DFT results

HSE06@PBE run on ZrSnSe4 (I-4), +1.5% biaxial strain in the (110) plane finished: calculated smallest direct gap = 1.838 eV
DFT-LDA run on normal spinel magnesium orthostannate finished: calculated smallest direct gap = 2.195 eV
rev-vdW-DF2 run on W2Se3S (Cm), +2.4% biaxial strain in the (001) plane, other dimensions held finished: calculated smallest direct gap = 1.353 eV
HSEsol run on YGaAl2N4 (P3m1), -2% uniaxial strain along [0001] finished: calculated smallest direct gap = 3.594 eV
PBE0@PBE run on LuGaPAs (Pmm2), -1.6% biaxial strain in the (010) plane finished: calculated smallest direct gap = 2.086 eV
GGA-PBE run on Na2O (Pnma), +1% uniaxial strain along [100] finished: calculated smallest direct gap = 1.782 eV
DFT-LDA run on Al7P2As5 (R3m) finished: calculated smallest direct gap = 1.998 eV
HSE06@PBE run on aluminium antimonate (P3121), on the lattice of AlAsO4 finished: calculated smallest direct gap = 4.399 eV
HSE06@PBE run on CdSnO2 (P4mm), on the lattice of MgSnO2 finished: calculated smallest direct gap = 1.564 eV
HSE run on ScInN2 (P4/mmm), +3.6% uniaxial strain along [110] finished: calculated smallest direct gap = 1.656 eV
GW (G0W0@PBE) run on Ga2Al2PAs3 (Cm), +2% uniaxial strain along [100] finished: calculated smallest direct gap = 1.850 eV
HSE06@PBE run on Ge2SbAsTe5 (P3m1) finished: calculated smallest direct gap = 0.438 eV
GGA-PBEsol run on monoclinic tungstia (P21/c), -1% biaxial strain in the (001) plane finished: calculated smallest direct gap = 1.373 eV [measured: unstrained WO3 (P21/c): smallest direct gap = 3.5 eV (direct optical gap, photoelectrochemical)]
GW (G0W0@PBE) run on K2NaCl3 (I4/mmm), -3% biaxial strain in the (001) plane finished: calculated smallest direct gap = 7.839 eV
GGA-PBE run on PbSi5C6 (P3m1), -1.6% biaxial strain in the (10-10) plane (remark: doubtful: the gap is so narrow that the bands may be crossed or inverted) finished: calculated smallest direct gap = 1.133 eV
GGA-PBEsol run on wurtzite indium monophosphide finished: calculated smallest direct gap = 0.635 eV [measured: InP (P63mc): band gap = 1.42 eV (nanostructure, 300 K, photoluminescence)]
GGA-PBE run on In2AlGaO6 (R3), +2.4% biaxial strain in the (0001) plane finished: calculated smallest direct gap = 2.079 eV
GGA-PBEsol run on InAuS3 (C2/c), +1.2% biaxial strain in the (100) plane finished: calculated smallest direct gap = 0.592 eV
r2SCAN+rVV10 run on ScAl2BN4 (Cm) finished: calculated smallest direct gap = 2.413 eV
PBE0@PBE run on ditantalum pentoxide (Pmm2), +2.4% biaxial strain in the (001) plane finished: calculated smallest direct gap = 4.905 eV [measured: unstrained Ta2O5 (Amm2): band gap = 4.0 eV (powder, diffuse reflectance)]
mBJ run on TiO2 (P3221), +0.75% biaxial strain in the (0001) plane finished: calculated smallest direct gap = 4.328 eV [measured: unstrained TiO2 (anatase, I41/amd): smallest direct gap = 3.98 eV (experiment quoted from earlier work)]
HSE06+D3(BJ)-ATM run on BaSrHf2O6 (Imm2) finished: calculated smallest direct gap = 5.540 eV
revPBE run on antiferrodistortive strontium titanium trioxide finished: calculated smallest direct gap = 1.929 eV [measured: band gap = 3.26 eV (perovskite, single crystal, 3 K, optical absorption)]
r2SCAN+D4 run on potassium bromide (P63/mmc) finished: calculated smallest direct gap = 4.779 eV [measured: KBr (rock salt, Fm-3m): band gap = 7.4 eV (mostly low-temperature values)]